| Formula | Space group | Method | Calculated band gap [eV] | experiment |
|---|---|---|---|---|
| FeCl3 | P63/mcm | r2SCAN+U+rVV10 | 1.87 | - |
| GdAu₂ | P6₂22, no. 180 | DFT (r2SCAN) | 0.00 | - |
| LuSF | P4/nmm | hybrid DFT (HSE06) | 2.33 | - |
| Cs₂Cd₃Nb₂S₉ | P1, no. 1 | DD-r2SCANH with spin-orbit coupling | 3.85 | - |
| HfSeS | R3m, no. 160 | hybrid DFT (HSE06) | 1.45 | - |
| PdSeO3 | P21/m | DD-r2SCANH with spin-orbit coupling | 3.38 | PdSeO3 (P21/m): optical gap 2.71 eV (nanostructure, 2 layers, UV-vis absorption) |
| tetragonal KBH₄ | - | an optimally tuned hybrid | 10.02 | - |
| CaVHO₂ | P4/mmm, no. 123 | hybrid DFT (HSE06) | 2.05 | - |